DFT results

## LiBa2BiTe (space group P63/mmc)
r2SCAN+rVV10 results
volume: 37 Å³/atom

## RbTi$_2$(PO$_4$)$_3$ (space group P2$_1$3)
r²SCAN results
volume: 13 Å³/atom
measured: RbTi2(PO4)3 (R-3c): volume = 12.97 Å³/atom (295 K, diffraction)

## RbLiO (space group Pnma)
HSE06 results
volume: 17 Å³/atom
measured: volume = 17.11 Å³/atom (diffraction)

## lacunar spinel GaNb$_4$Se$_8$
r²SCAN results
volume: 22 Å³/atom
measured: volume = 21.76 Å³/atom (diffraction)

## Ra$_3$Pb$_6$Te$_2$Se$_7$ (space group P$\bar{3}$1m)
r2SCAN+rVV10 results
volume: 33 Å³/atom

## CsScPt$_3$ (space group P$\bar{3}$m1)
r2SCAN+rVV10 results
volume: 36 Å³/atom

## Zn$_3$WO$_6$ (space group Pa$\bar{3}$)
r²SCAN results
volume: 12 Å³/atom

## Co$_3$Sn$_2$ (space group Pnma)
r²SCAN results
volume: 15 Å³/atom

## CsBa$_7$Ir$_{12}$O$_{38}$ (space group R3)
r²SCAN results
volume: 15 Å³/atom

## RbVN2 (space group Pbca)
r2SCAN+rVV10 results
volume: 17 Å³/atom

## V$_3$Pt$_4$ (space group I4/mmm)
r²SCAN results
volume: 14 Å³/atom

## Ca$_2$AlSbO$_6$ (space group P2$_1$/c)
r2SCAN+rVV10 results
volume: 11 Å³/atom

## Cs$_8$Fe$_8$SnSi$_{15}$O$_{48}$ (space group P1)
r2SCAN+U results
volume: 17 Å³/atom

## FeSi-type ReSi
PBEsol results
volume: 13 Å³/atom
measured: volume = 13.61 Å³/atom (diffraction)

## alpha-GaAsO$_4$
r²SCAN results
volume: 14 Å³/atom
measured: volume = 13.61 Å³/atom (173 K, diffraction)

## PbZnIn$_4$V$_6$O$_{24}$ (space group C2/m)
r2SCAN+U results
volume: 13 Å³/atom

## cubic Y2O3 (space group Ia-3)
HSE06 results
volume: 15 Å³/atom
measured: volume = 14.90 Å³/atom (295 K, diffraction)

## Cs4TiO4 (space group I-4)
r²SCAN results
volume: 26 Å³/atom

## CsSe4S5 (space group P1)
r2SCAN+rVV10 results
volume: 32 Å³/atom

## KMnS$_2$ (space group Pnma)
r2SCANh results
volume: 23 Å³/atom

## Rb$_3$Zr$_8$W$_{44}$Bi$_8$ (space group P4/mmm), no spin
r2SCAN+rVV10 results
volume: 22 Å³/atom

## Sn(AsF$_6$)$_2$ (space group P2$_1$3)
r²SCAN results
volume: 14 Å³/atom

## AgCu$_3$Mo$_2$Te$_8$ (space group C2)
r²SCAN results
volume: 30 Å³/atom

## LiTiSiO$_4$ (space group Cmcm)
HSE06 results
volume: 10 Å³/atom

## Lu$_2$Cu$_2$O$_5$ (space group Pna2$_1$)
r2SCAN+U+rVV10 results
volume: 12 Å³/atom
measured: volume = 12.50 Å³/atom (diffraction)

## Ba$_2$NbO$_4$ (space group I4/mmm)
r2SCAN+rVV10 results
volume: 16 Å³/atom

## CuGeSiO5 (space group Pnma)
r2SCAN+U+rVV10 results
volume: 12 Å³/atom

## Rb$_2$GdScO$_4$ (space group P2/m)
r2SCAN+rVV10 results
volume: 16 Å³/atom

## Li$_4$RuH$_4$F (space group P$\bar{1}$)
r2SCAN+rVV10 results
volume: 10 Å³/atom

## Y$_2$TiSb$_4$F$_{30}$ (space group C2/m)
r²SCAN results
volume: 15 Å³/atom

## Y$_2$O$_2$Se (space group I4/mmm)
r2SCAN+rVV10 results
volume: 17 Å³/atom

## ScHfSn (space group P4/nmm)
r²SCAN results
volume: 23 Å³/atom